DFT results

TASK predicts that monoclinic OsHBr₂Cl₄ (C2/m) (biaxial ε∥ = -3%, (100) plane) has a magnetic moment of 0.38 μB per atom. DFT (PBEsol) gives Fe3Sn (P63/mmc) (+1% biaxial strain in the (10-10) plane, other dimensions held) a magnetic moment of 1.66 μB per atom. When Fe3Sn (P63/mmc) is measured, the net moment is 1.7 μB/atom (at 2 K, by SQUID magnetometry, on a single crystal). DFT (PBEsol) gives monoclinic LiFeBr₂I₂ (C2) (biaxial ε∥ = +0.75%, (001) plane) a magnetic moment of 0.00 μB per atom. AM05 gives LaCoNb2O7Br (P4/mmm) (+0.75% biaxial strain in the (001) plane) a magnetic moment of 0.25 μB per atom.